Computed values

With PBE+D3(BJ), we obtain for a sheet of ScSbSeTe2 (two layers, turned 180°, Te over Se) (remark: doubtful) an E_vac − E_VBM of 5.61 eV.
With DFT (PBE), we obtain for ordered Ba0.5Sr0.5CaNCl in R3m (periodic 1/1 multilayer) a formation energy from the elements of -1.45 eV atom⁻¹.
Calculations on AgCuAl in I4mm with MACE-MPA-0 (machine-learned potential) yield a volume of 14.7 Å³/atom.
Calculations on Li3OCl in Pm-3m with DFT-LDA yield a volume of 11.0 Å³/atom.
With LDA (VWN), we obtain for a 2D sheet of MoSe2 a calculated minimum direct band gap of 1.563 eV.
With PBE0@PBE, we obtain for a 2D sheet of SnSSe (bilayer, one layer rotated by 180°, Se directly above S) (remark: doubtful) an E_vac − E_VBM of 7.23 eV.
With optB88-vdW, we obtain for MoZr2HfN4 in Cm an average DOS within approximately ±0.4 eV of the Fermi level of 0.481 states/eV per atom.
With DFT (PBEsol), we obtain for ordered Sn0.75Si0.25 in P-4m2 a calculated energy gap of 0.00 eV.
With MS2, we obtain for ordered NaBiS1.5Te0.5 in Cm (remark: doubtful: it includes the strain energy of another functional's geometry) a formation energy from the elements of -0.72 eV atom⁻¹.
Calculations on HfZrH4 in R-3m with DFT (PBEsol) yield a formation energy from the elements of -0.62 eV atom⁻¹.
Calculations on Fe2Sb2PS in Pm with TPSS yield an average DOS within approximately ±0.4 eV of the Fermi level of 0.331 states/eV per atom, a spin polarization near the Fermi level of 0.21 % and a max. atomic spin moment m_s of 0.650 μB.
With DFT (PBEsol), we obtain for ferroelectric TaLiO3 in R3c a calculated energy gap of 3.63 eV. When it is measured, the band gap is 4.7 eV.
Calculations on AlSb with DFT (PBEsol) yield a volume of 30.2 Å³/atom. Experiment gives AlSb (F-43m) a volume of 28.86 Å³/atom (diffraction).
Calculations on ordered Sn0.5Ge0.5P0.5As0.5 in Cm with PET-OMat-S (machine-learned potential) yield a K_0 of 52 GPa.
Calculations on Ni2CoFe2 in Cm with RPBE (remark: doubtful: it includes the strain energy of another functional's geometry) yield a formation energy from the elements of -0.01 eV atom⁻¹.
With MACE-MPA-0 (machine-learned potential), we obtain for PtPdGeSi in Pmc21 (periodic 1/1 multilayer) a formation energy from the elements of -0.52 eV atom⁻¹.
Calculations on Mn6Zn2CN in P4/mmm with DFT (PBE) yield an a-axis length of 3.810 angstrom, a c-axis lattice parameter of 7.623 angstrom, a mass density of 7.300 g/cc, a mean nearest-neighbour distance of 2.055 angstrom and an average distance from Zn to its 12 nearest neighbors of 2.694 angstrom.
Calculations on K2Pb2PSb in P3m1 with DFT (PBE) yield a harmonic mean of the directional hole effective masses of 0.237 m0.
Calculations on TiMoSSe2Te in Pm (2 + 2 superlattice) with r2SCAN+D3(BJ) yield a calculated energy gap of 0.00 eV.
With DFT (PBE), we obtain for ordered Y2Al0.5Ga0.5N3 in P-3m1 (periodic 2/2 multilayer) a mass density of 5.772 g/cc, a mean nearest-neighbour distance of 2.318 angstrom, an a-axis length of 3.344 angstrom, a c-axis lattice parameter of 31.86 angstrom, an average distance from Al to its 6 nearest neighbors of 2.231 angstrom and an average distance from Ga to its 6 nearest neighbors of 2.259 angstrom.
With DFT (PBEsol), we obtain for ordered CoNiSi0.5Ge1.5 in Pm (periodic 1/1 multilayer) a formation energy from the elements of -0.41 eV atom⁻¹.
Calculations on ordered PbHf0.5Ti0.5N2 in Cm (periodic 1/1 multilayer) with PET-OMat-S (machine-learned potential) yield an arithmetic mean of the Voigt and Reuss shear moduli of 33.81 GPa, a Young's modulus E in the Hill approximation of 88.35 GPa, a highest phonon frequency at q = 0 for the cell used in the calculation of 781.0 1/cm, a polycrystalline Poisson's ratio ν (Hill average) of 0.306, a longitudinal sound velocity v_l (polycrystalline) of 3.801 km/s and a polycrystalline transverse sound velocity of 2.008 km/s.
With r2SCAN+rVV10, we obtain for a 2D sheet of CrSe2 a formation energy from the elements of -0.55 eV atom⁻¹.
Calculations on a 2D sheet of VSSe (double layer, interlayer rotation 180°, Se–Se eclipsed across the interface) with revPBE yield an average DOS within approximately ±0.2 eV of the Fermi level of 0.491 states/eV per atom, a spin polarization near the Fermi level of -2.18 % and a max. atomic spin moment m_s of 0.789 μB.
With DFT-LDA, we obtain for a sheet of WSSe (two layers, parallel, Se over S) (remark: doubtful) an E_vac − E_VBM of 5.87 eV.
Calculations on a 2D sheet of BP (180°-twisted bilayer with B in the hollow position) with r2SCAN+rVV10 yield an E_vac − E_VBM of 4.90 eV.
Calculations on Au in Fm-3m with EAM (force field) yield a volume of 17.0 Å³/atom. In the lab, it shows a volume of 16.88 Å³/atom (293 K, diffraction).
Calculations on a 2D sheet of GaS (bilayer, parallel stacking, S over Ga) with vdW-DF-cx yield an electron affinity χ of 4.00 eV.
Calculations on AlZr2AsTe2 in P-4m2 with PET-OMat-S (machine-learned potential) (remark: doubtful: it relaxed to a cell whose proportions differ from the given one's by over 8%) yield a volume of 22.0 Å³/atom.
Calculations on ordered Zr0.5Ti0.5N in P4/mmm (periodic 3/3 multilayer) with vdW-DF-cx yield an average DOS within approximately ±0.4 eV of the Fermi level of 0.398 states/eV per atom.
Calculations on SrCaCo2O4 in P4/mmm (2 + 2 superlattice) with rigid-ion Morse (force field) (remark: doubtful: it relaxed to a cell whose proportions differ from the given one's by over 8%) yield a volume of 13.1 Å³/atom.
Calculations on SnCoAg2 in Pm with DFT (PBEsol) yield a formation energy from the elements of 0.16 eV atom⁻¹.